When orthorhombic FePtPdNi intermetallic (Pmmm) is calculated with GGA-PBEsol, the magnetization M is 1.18 μ_B/atom. We ran DFT-LDA on trigonal WVS2Te2 (P3m1) and found that its magnetization M is 0.10 μ_B/atom. When rutile VO2 is calculated with GGA-PBE, the magnetization M is 0.33 μ_B/atom. When RuPtIr2Co2 (Pm) (1 + 1 superlattice) is calculated with GGA-PBEsol, the magnetization M is 0.50 μ_B/atom. We ran HSE03 on rhombohedral Sb2FeGaO6 (R3) (remark: not the ground state) and found that its magnetization M is 0.50 μ_B/atom. When L10 NiFe (P4/mmm) is calculated with PW91, the magnetization M is 1.67 μ_B/atom. In experiments on Fe0.5Ni0.5 (alloy, Fm-3m), the saturation moment per atom is 1.65 μB (magnetisation). When a 2D form of FeBr2 (iron bromide) (two layers, turned 180°, Br over a deeper Br) is calculated with DFT-LDA, the magnetization M is 1.33 μ_B/atom. We ran r²SCAN on PrSbTe (P4/nmm) (remark: doubtful: the cell isn't fully relaxed) and found that its magnetization M is 0.66 μ_B/atom. When trigonal Li2FeO2 (lithium iron oxide) (P-3m1) is calculated with DFT-LDA, the magnetization M is 0.80 μ_B/atom. When CoPd (P-6m2) is calculated with GGA-PBEsol, the magnetization M is 1.13 μ_B/atom. In experiments on CoPd (phase not stated), the saturation moment per atom is 1.16 μB. When a sheet of CrPCl (two layers, turned 180°, P over Cr) is calculated with vdW-DF-C09, the magnetization M is 0.67 μ_B/atom. When trigonal BaSrMn2O6 (barium strontium manganese oxide) (P-3m1) (2 + 2 superlattice) is calculated with PBE+U (remark: not the ground state), the magnetization M is 0.60 μ_B/atom. We ran r²SCAN on Co2PdPtNi2 (P3m1) (1 + 1 superlattice) and found that its magnetization M is 0.98 μ_B/atom. We ran GGA-PBE on tetragonal TiWCo4Al2 intermetallic (P4/mmm) (2 + 2 superlattice) and found that its magnetization M is 0.48 μ_B/atom. When orthorhombic FeB (iron boride) (Pnma) is calculated with WC, the magnetization M is 0.55 μ_B/atom. Measurements on FeB (Pnma) find a saturation moment per atom of 0.56 μB (FeB type, bulk magnetic measurements). We ran r²SCAN+rVV10 on MnFeCo2Pd2Ni2 (Pmmm) (1 + 1 superlattice) and found that its magnetization M is 1.56 μ_B/atom. When Pd2Fe2CoPtNi2 (Pmmm) (1 + 1 superlattice) is calculated with GGA-PBE, the magnetization M is 1.28 μ_B/atom. When monoclinic CrMoNi6 intermetallic (P21/m) (2 + 2 superlattice) is calculated with GGA-PBEsol (remark: not the ground state), the magnetization M is 0.17 μ_B/atom. We ran r²SCAN on hexagonal Y2MnNiO6 (yttrium manganese nickel oxide) (P-6m2) (1 + 1 superlattice) and found that its magnetization M is 0.39 μ_B/atom. Measurements on Y2MnNiO6 (P21/c) find a saturation moment per atom of 0.485 μB (polycrystal, magnetisation at 5 K and 5 T). We ran DFT-LDA on L21 Cu2MnIn and found that its magnetization M is 0.90 μ_B/atom. In the lab, it shows a saturation moment per atom of 1 μB (moment per Mn). We ran DFT-LDA on monoclinic Cu4CoNiSn2 intermetallic (C2/m) (2 + 2 superlattice) (remark: doubtful) and found that its magnetization M is 0.00 μ_B/atom. We ran DFT-LDA on monoclinic PdIrCo4Pt2 intermetallic (P2/m) (1 + 1 superlattice) and found that its magnetization M is 1.02 μ_B/atom. When monoclinic CoPdNi2 intermetallic (P2/m) is calculated with GGA-PBE, the magnetization M is 0.87 μ_B/atom. When FeRuSiP (Pm) (1 + 1 superlattice) is calculated with GGA-PBEsol, the magnetization M is 0.10 μ_B/atom.